Computed values

* HfScW2Mo2 intermetallic (space group Imm2, #44): DFT (r2SCAN) atomic volume 18.1 A^3/atom
* tin niobium germanide SnNbGe2 (space group Pmm2, #25): MACE-MPA-0 (machine-learned potential) (remark: doubtful: it relaxed to a cell whose proportions differ from the given one's by over 8%; without LO-TO splitting) top zone-centre optical mode 214 cm⁻¹
* Ba2ZrTiO6 (space group P4/mmm), at 8 GPa: LAK computed lowest direct band-gap energy E_dir 3.049 eV
* LiAlS2 (space group R3m): PET-OMat-S (machine-learned potential) atomic volume 20.1 A^3/atom
* cadmium mercury zinc sulfide CdHgZn2S4 (space group P3m1, #156), P3m1 atomic arrangement with 30% mixed pairs: SevenNet-l3i5 (machine-learned potential) atomic volume 23.4 A^3/atom
* chalcostibite CuSbS2, +0.8% equibiaxial strain in (001): DFT (PBE) harmonic mean of the directional hole effective masses 2.503 mₑ, E(ε) − E(0) 0.653 meV per atom, mean in-plane stress (negative in compression) 0.692 GPa
* VSeTe, sheet: PW91 maximum local spin moment 0.931 μ_B
* InBAsSb (space group R3m): DFT-LDA atomic volume 22.3 A^3/atom
* aluminum zirconium niobium oxide AlZr2NbO8 (space group I-4, #82), under uniaxial strain of -2% in the [001] direction: DFT (PBEsol) E(ε) − E(0) 4.279 meV per atom, uniaxial tensile stress (negative in compression) -6.272 GPa
* ThPt3 intermetallic (space group Pm-3m, #221): r2SCAN+SOC atomic volume 18.7 A^3/atom
* SnSi4C3Ge2 (space group P3m1, #156), at p = 5 GPa: DFT (PBEsol) relative volume change -3.906 %
* L21 TiCo2Sn, ε = +2% along [110], all other strain components zero: DFT (PBEsol) (remark: doubtful) density of states N(E) averaged over approximately E_F ± 0.2 eV 0.397 states/eV per atom, spin polarisation near the Fermi level 41.59 %
* lead zirconium titanium oxide Pb2ZrTiO6 (space group P4/mmm, #123), at p = 9 GPa: DFT (PBEsol) computed energy gap 1.60 eV
* ordered Hf0.4Ti0.6N (space group C2/m, #12), -1% equibiaxial strain in (001): DFT (PBEsol) computed energy gap 0.00 eV
* indium telluride InTe (space group P63/mmc, #194): DFT-LDA atomic volume 34.5 A^3/atom [measured: InTe (Fm-3m): volume 29.22 Å³/atom (diffraction)]
* β-MoGe2 (space group I4/mmm): DFT (r2SCAN) atomic volume 15.0 A^3/atom [measured: MoGe2 (Pnma): volume 15.65 Å³/atom (diffraction)]
* SnGe7 (space group P3m1): DFT-LDA atomic volume 24.0 A^3/atom
* ordered GaP0.8As0.2 (space group I-4m2, #119): GFN1-xTB (tight binding) atomic volume 22.8 A^3/atom
* Hg3Zn2S3Se2 (space group R3m, #160): DFT (PBEsol) atomic volume 24.2 A^3/atom
* Co5Pt2Cu intermetallic (space group P3m1, #156), +1% equibiaxial strain in (0001): PET-OMat-S (machine-learned potential) atomic volume 12.7 A^3/atom
* ordered Mo0.5W0.5Se2 (space group P-3m1, #164), under uniaxial strain of +1.2% in the [11-20] direction: PBE+D3(BJ) atomic volume 20.0 A^3/atom
* Ga3As2Sb (space group Cm, #8), under uniaxial strain of -0.8% in the [001] direction: DFT (PBE) E(ε) − E(0) 0.498 meV per atom, uniaxial tensile stress (negative in compression) -0.728 GPa
* sodium palladium carbide Na2PdC2 (space group P-3m1, #164): DFT (r2SCAN) atomic volume 17.8 A^3/atom
* tungsten niobium telluride WNbTe4 (space group P-6m2, #187): rev-vdW-DF2 bulk modulus B_0 40 GPa